Simulation summary

With DFT-r2SCAN, we obtain for Ag$_{2}$BaSiTe$_{4}$ (space group I222) an energy of formation of -0.64 eV/atom.
Calculations on Cs$_{2}$NaMoF$_{6}$ (cesium sodium molybdenum fluoride) (space group Fm$\bar{3}$m) with DFT-HSE06 yield a computed band gap of 4.52 eV.
With r²SCAN+D4, we obtain for BBr$_{7}$S (space group R3m) an energy of formation of -0.20 eV/atom.
With DFT-PBE, we obtain for CoPt (space group I41/amd) a largest atomic moment of 1.90 μB, a magnetisation of 0.96 T, a size of the spin polarisation at Fermi level of 68 % and a lead of parallel spins over the best other order of 115 meV per magnetic atom. In experiments on CoPt (L1_0, P4/mmm), the saturation magnetisation is 1.01 T. In experiments on CoPt (P4/mmm), the ordered moment is 1.7 μB (powder, for Co, neutron diffraction).
Calculations on AgC$_{2}$CuN$_{2}$ (space group R$\bar{3}$m) with r²SCAN+rVV10 yield a density of 3.85 g/cm³, an energy above competing phases of 452 meV/atom and a cohesive energy of 4.95 eV/atom.
With DFT-r2SCAN, we obtain for BaLaFe2O6 (space group P4/mmm) a density of 6.66 g/cm³, an energy above competing phases of 12 meV/atom, a cohesive energy of 5.75 eV/atom and a states at Fermi level of 0.16 per eV per atom.
Calculations on KInSe$_{2}$ (potassium indium selenide) (space group R$\bar{3}$m) with r²SCANh yield a computed least direct gap of 2.38 eV, a density of 4.77 g/cm³ and an energy above competing phases of 63 meV/atom. Measurements on KInSe2 (C2/c) find a band gap of 2.71 eV (film, UV/visible spectroscopy).
Calculations on OsRhBeSi (osmium rhodium beryllium silicide) (space group I4/mmm) with DFT-r2SCAN yield a volume of 11.7 Å³/atom.
Calculations on Ca3AlSb3 (space group Cmce) with HSE06, on r²SCAN+rVV10's cells yield a HSE06 gap's slope with the logarithm of the volume of 1.95 eV and a HSE06 gap's slope with pressure of -45.8 meV per GPa.
Calculations on GaIrI$_{6}$ (gallium iridium iodide) (space group F222) with r²SCAN+D4 yield a volume of 34.6 Å³/atom.
Calculations on La$_{2}$Cu$_{2}$Ga intermetallic (space group P4/mbm) with DFT-r2SCAN yield a density of 6.87 g/cm³, an energy above competing phases of 79 meV/atom, a cohesive energy of 4.01 eV/atom and a states at Fermi level of 0.66 per eV per atom.
Calculations on CsLaTa2O7 (space group P4/mmm) with r²SCAN+rVV10 yield a shear modulus of 52 GPa and a Young's modulus of 132 GPa.
Calculations on NiMn$_{2}$O$_{6}$ (nickel manganese oxide) (space group P$\bar{3}$1m) with DFT-PBE yield a largest atomic moment of 2.34 μB, a magnetisation of 0.00 T and a lead of parallel spins over the best other order of -50 meV per magnetic atom.
Calculations on KFe$_{4}$Nb$_{3}$O$_{12}$ (potassium iron niobium oxide) (space group P1) with r²SCAN+U yield an energy of formation of -2.31 eV/atom.
Calculations on ZrNiGe (zirconium nickel germanide) (space group R3m) with DFT-PBE yield an energy of formation of -0.77 eV/atom.
Calculations on Yb$_{2}$NiCu intermetallic (space group Amm2) with DFT-r2SCAN yield a net moment of 0.00 μB/atom.